DFT results

r2SCAN+rVV10 run on rhombohedral Ge1 O3 Sn1 in R-3, rhombohedral finished: absorption edge at α = 10 μm⁻¹ = 3.392 eV, 589 nm reflectivity = 14.05 %, real part of the complex refractive index at 589 nm = 2.199, k at 589 nm = 0.000, real part of the complex refractive index at 193 nm = 1.836, k at 193 nm = 0.646
PBEsol+D3 run on Mg3HgSe4 in P-43m finished: average electron effective mass = 0.14 m_e
HSE06 hybrid DFT run on hexagonal Co3 Si1 U2 in P6_3/mmc, hexagonal finished: D(E) averaged from about 0.4 eV below to about 0.4 eV above E_F = 0.418 states/eV per atom, spin polarization around the Fermi energy = 11.72 %, maximum spin magnetic moment on a single atom = 0.812 Bohr magnetons
HSE06 hybrid DFT run on tetragonal Ge2 La2 O1 Y2 in I4/mmm, tetragonal finished: theoretical E_gap = 0.00 eV
PET-OMat-S (machine-learned potential) run on tetragonal In1 Ni3 in I4/mmm, tetragonal finished: formation energy per atom = -0.05 eV atom⁻¹ [expt.: In1 Ni3 (P63/mmc): formation enthalpy = -46.93 kJ/mol, or -0.1216 eV/atom (298.15 K, experimental value quoted from Schmid)]
rMS-RPBEl run on CsRbNa4AsP in C2 finished: average electron effective mass = 0.16 m_e
DFT (PBEsol) run on SnGeO4 in Pmmm, Bi substituting for Sn (site 2 of 2), 1 in 6 finished: substitution energy = 3.44 eV
LDA (VWN) run on zinc-blende HgSe in F-43m, cubic, substitutional Sn impurity at the Se site (Sn_Se), 25% Sn finished: net spin magnetisation per cell = 0.011 Bohr magnetons, maximum spin magnetic moment on a single atom = 0.002 Bohr magnetons
r2SCAN meta-GGA run on tetragonal Al5 Ni2 Ta1 Ti2 in P4/mbm, tetragonal finished: mean atomic volume = 14.7 A^3/atom
DFT (PBEsol) run on Nb1 Rh1, slab cut parallel to the (001) plane, about 11 Å thick, with Zr for the outermost Nb finished: avg. NN distance r_NN = 2.680 Å, vertical distance between the top and bottom atoms = 9.299 Å, minimum distance d_min from a substitution site to any atom in the rest of the slab = 2.710 Å
HSEsol run on monoclinic Cs2 I4 In1 Rb1 in P2/m, monoclinic finished: theoretical max. energy gap near E_F = 3.618 eV, theoretical HOMO-LUMO energy gap ΔE_HL = 3.618 eV
PBEsol+DMFT run on MoVTe4 in P-3m1 finished: largest screened d-shell local moment in the paramagnetic phase = 0.776 Bohr magnetons, max. d-shell μ_inst = 2.006 Bohr magnetons
HSE06 hybrid DFT run on monoclinic F6 K1 Rb2 Y1 in P2_1/c, monoclinic finished: theoretical max. energy gap near E_F = 8.506 eV, theoretical HOMO-LUMO energy gap ΔE_HL = 8.506 eV
SOGGA run on NbWMoS6 in P3m1, neutral Nb-on-Mo antisite, 36-atom cell, from the pure elements (remark: doubtful: it includes the strain energy of another functional's geometry) finished: formation energy = -0.62 eV
HSE06+D3(BJ) run on GaPSe4 in P-1, S substituting for Se (site 2 of 4), 1 in 24 finished: theoretical max. energy gap near E_F = 2.036 eV, theoretical HOMO-LUMO energy gap ΔE_HL = 2.036 eV
HISS+SOC run on orthorhombic Mg1 Te1 in Pmmn, orthorhombic, (010) surface plane, 14.0 Å film (remark: doubtful: it includes the strain energy of another functional's geometry) finished: specific surface energy = 0.26 J m-2
DFT (PBEsol) run on B2 HfRu finished: D(E) averaged from about 0.2 eV below to about 0.2 eV above E_F = 0.230 states/eV per atom, mean Fermi speed = 7.219 10⁵ m/s
HSE06 hybrid DFT run on Ni2 P2 Ta1, slab cut parallel to the (11-20) plane, about 15 Å thick (on the ordered crystal's own axes), with Co for the outermost Ni finished: magnetic moment per atom = 0.17 μB/atom
HSE06 hybrid DFT run on Be6NiO8 in Fm-3m finished: theoretical E_gap = 3.58 eV
DFT (PBEsol) run on monoclinic As2 Mo3 P6 W1 in Cm, monoclinic finished: theoretical E_gap = 0.00 eV
DFT (PBEsol) run on trigonal Ag1 F6 K1 Zr1 in P312, trigonal, neutral native K interstitial (K_i), 27-atom cell, from the pure elements finished: formation energy = -1.92 eV
r2SCAN+rVV10 run on Sr2CoNbO6 in Fm-3m, neutral Nb-on-Co antisite, 40-atom cell, from the pure elements (remark: doubtful: the cells may be in different spin or electronic states, so their differences needn't come from the stated change) finished: formation energy = -3.10 eV
SevenNet-0 (machine-learned potential) run on cubic Ge1 Mn4 S8 in F-43m, cubic, (001) surface plane, 4.6 Å film finished: specific surface energy = 0.18 J m-2
DFT-LDA run on trigonal Ba1 O6 Ta2 in P-31m, trigonal finished: formation energy per atom = -3.33 eV atom⁻¹